Q: What does GFN1-xTB (tight binding) give for C6NbTi5 [#164] (+3% uniaxial strain along [0001], other dimensions held) (remark: without LO-TO splitting)?
A: The ω_max(Γ) is 601 cm-1.

Task: estimate the r²SCAN result for Hg3SbI3 [Pm] (remark: without LO-TO splitting).
Answer: ω_max(Γ) 181 cm-1

Task: estimate the PBEsol result for AlLaZn [#44] (remark: without LO-TO splitting).
Answer: ω_max(Γ) 269 cm-1

Q: What does PBEsol give for PtRhTa [#194] (remark: without LO-TO splitting)?
A: The ω_max(Γ) is 198 cm-1.

Q: What does SevenNet-l3i5 (machine-learned potential) give for MoTa2 [#164] (remark: without LO-TO splitting)?
A: The ω_max(Γ) is 207 cm-1.

Q: What does PET-OMat-S (machine-learned potential) give for InIrSrTi [#216] (remark: without LO-TO splitting)?
A: The ω_max(Γ) is 192 cm-1.

Q: What does rVV10 give for lead monoxide (PbO) [#87] (+1.2% shear strain between [100] and [001]) (remark: without LO-TO splitting)?
A: The ω_max(Γ) is 475 cm-1.

Task: estimate the PET-OMat-S (machine-learned potential) result for ordered Ta0.5Nb0.5Mo [#6] (remark: without LO-TO splitting).
Answer: ω_max(Γ) 233 cm-1

Task: estimate the PET-OMAD-S (machine-learned potential) result for TiMoGe [P4/nmm] (remark: without LO-TO splitting).
Answer: ω_max(Γ) 384 cm-1

Task: estimate the PET-OMat-S (machine-learned potential) result for Sr2MgTe3 [P-3m1] (remark: without LO-TO splitting).
Answer: ω_max(Γ) 214 cm-1

Q: What does PBEsol give for NbRhAu [I4mm] (remark: without LO-TO splitting)?
A: The ω_max(Γ) is 204 cm-1.

Task: estimate the r²SCAN result for GaHfNiPd [#216] (remark: without LO-TO splitting).
Answer: ω_max(Γ) 168 cm-1

Q: What does PBEsol give for NiWO4 [P2/c] (-1% biaxial strain in the (001) plane) (remark: not the ground state; without LO-TO splitting)?
A: The ω_max(Γ) is 836 cm-1.
As measured, unstrained NiWO4 (monoclinic wolframite, P2/c) has a highest zone-centre phonon of 892 cm⁻¹ (single crystal, 300 K, polarized Raman scattering).

Q: What does r²SCAN give for CaO6SeZn2 [#148] (on the lattice of CaZn2TeO6) (remark: without LO-TO splitting)?
A: The ω_max(Γ) is 670 cm-1.

Task: estimate the AM05 result for O2PdRh delafossite (remark: without LO-TO splitting).
Answer: ω_max(Γ) 675 cm-1
Measurements on O2PdRh (R-3m) find a highest zone-centre phonon of 664 cm⁻¹ (delafossite, A1g, highest of Raman-active modes only, Raman scattering).

Q: What does PBEsol give for B33 NiTi [#63] (remark: without LO-TO splitting)?
A: The ω_max(Γ) is 253 cm-1.

Q: What does r²SCAN give for IrSiTa [#216] (-4.5% uniaxial strain along [111], other dimensions held) (remark: without LO-TO splitting)?
A: The ω_max(Γ) is 338 cm-1.

Task: estimate the PBEsol result for BaScF5 [P4/mmm] (remark: without LO-TO splitting).
Answer: ω_max(Γ) 468 cm-1

Q: What does HISS give for B2 MnNi [#221] (+3% uniaxial strain along [111]) (remark: without LO-TO splitting)?
A: The ω_max(Γ) is 262 cm-1.

Task: estimate the PBEsol result for PPt3Y [#99] (-1% biaxial strain in the (001) plane) (remark: without LO-TO splitting).
Answer: ω_max(Γ) 457 cm-1

Q: What does PET-OMAD-S (machine-learned potential) give for AuInPd4 [#156] (remark: without LO-TO splitting)?
A: The ω_max(Γ) is 224 cm-1.

Task: estimate the PBEsol result for Ba2LaO6Ta [#148] (-3% biaxial strain in the (0001) plane) (remark: without LO-TO splitting).
Answer: ω_max(Γ) 803 cm-1

Q: What does PET-OMat-S (machine-learned potential) give for AgH6LiRu [#187] (remark: without LO-TO splitting)?
A: The ω_max(Γ) is 1978 cm-1.

Task: estimate the PBEsol result for Sr2ZnGa3 [Cm] (remark: without LO-TO splitting).
Answer: ω_max(Γ) 186 cm-1

Task: estimate the r²SCAN result for Zn4Sn2TeSe5 [C2/m] (remark: without LO-TO splitting).
Answer: ω_max(Γ) 175 cm-1

Task: estimate the PET-MAD-S 1.6+D3(BJ) (machine-learned potential) result for Y4Se3SCl4 [Fmm2] (+1.5% shear strain between [100] and [001]) (remark: without LO-TO splitting).
Answer: ω_max(Γ) 276 cm-1

Task: estimate the SevenNet-0 (machine-learned potential) result for CuIrNb2 [#123] (remark: doubtful: it relaxed to a cell whose proportions differ from the given one's by over 8%; without LO-TO splitting).
Answer: ω_max(Γ) 207 cm-1

Q: What does vdW-DF-cx give for TiPd2O6 [P-31m] (remark: without LO-TO splitting)?
A: The ω_max(Γ) is 702 cm-1.

Q: What does r²SCAN give for LaO8V2Y [#119] (at 9 GPa) (remark: without LO-TO splitting)?
A: The ω_max(Γ) is 956 cm-1.

Task: estimate the HSE06+D3(BJ) result for ordered Ba0.5Ca0.5I0.25Br1.75 [#8] (remark: without LO-TO splitting).
Answer: ω_max(Γ) 210 cm-1

Q: What does SevenNet-l3i5 (machine-learned potential) give for Ga2ZnZr [#123] (remark: without LO-TO splitting)?
A: The ω_max(Γ) is 198 cm-1.

Q: What does PBEsol give for SnIn2GeN4 [I-42m] (remark: without LO-TO splitting)?
A: The ω_max(Γ) is 643 cm-1.